Computed values

- Au2HfMg in Fm-3m, #225: PBEsol (remark: without LO-TO splitting) highest zone-center phonon frequency 244 cm-1
- CaGa2As2O7 in R32: PBEsol (remark: without LO-TO splitting) highest zone-center phonon frequency 923 cm-1
- silicon-III: SG4 (remark: without LO-TO splitting) highest zone-center phonon frequency 478 cm-1; vs experimental value: Si (diamond cubic, Fd-3m): highest zone-centre phonon = 520 cm⁻¹ (single crystal, micro-Raman)
- Nb2Ni3 in Immm, on the lattice of Nb2Pt3: r2SCAN (remark: without LO-TO splitting) highest zone-center phonon frequency 156 cm-1
- AlIrHfMg in F-43m, #216: PET-OMat-S (machine-learned potential) (remark: without LO-TO splitting) highest zone-center phonon frequency 326 cm-1
- CuCd in P4/mmm, #123: AM05 (remark: without LO-TO splitting) highest zone-center phonon frequency 172 cm-1
- HfNb2Mo in P4/mmm, +3% shear strain between [001] and [100]: PBEsol (remark: without LO-TO splitting) highest zone-center phonon frequency 231 cm-1
- In2CuPSe2 in I-4m2, #119, 2 GPa: r2SCAN (remark: without LO-TO splitting) highest zone-center phonon frequency 326 cm-1
- In3AlSe6 in R3, +1.5% biaxial strain in the (0001) plane: PBEsol (remark: without LO-TO splitting) highest zone-center phonon frequency 252 cm-1
- orthorhombic beryllium silicon nitride, -1.6% equibiaxial strain in (001): PBEsol (remark: without LO-TO splitting) highest zone-center phonon frequency 955 cm-1
- AlTa2C MAX phase, -2% equibiaxial strain in (11-20): PBEsol (remark: without LO-TO splitting) highest zone-center phonon frequency 717 cm-1
- Au2CdI4 in I-42m, on the lattice of Ag2CdI4: r2SCAN (remark: without LO-TO splitting) highest zone-center phonon frequency 135 cm-1